Simulation summary

Compound	Symmetry	Case	Functional	Remark	Result	measured
Ni	Fm-3m	-	DFT (PBEsol)	-	volume per atom 10.4 Å³ per atom	volume 10.94 Å³/atom (293 K, diffraction)
wurtzite InAs(10-10) slab	-	thickness t = 14.9 Å	DFT (PBE)	-	theoretical direct band gap 0.450 eV	InAs (wurtzite, P63mc): band gap 0.48 eV (nanostructure, 10 K, polarized photocurrent spectroscopy)
CrAgSe2(11-20) slab	R3m, rhombohedral	thickness t = 5.6 Å	DFT (PBEsol)	doubtful: it includes the strain energy of another functional's geometry	specific surface energy 0.64 J/m²	-
Al6Se5S	Cm	neutral Se vacancy (site 1 of 5), 36-atom cell, from the pure elements	r2SCAN+D3(BJ)-ATM	doubtful: it includes the strain energy of another functional's geometry	formation enthalpy 3.49 eV	-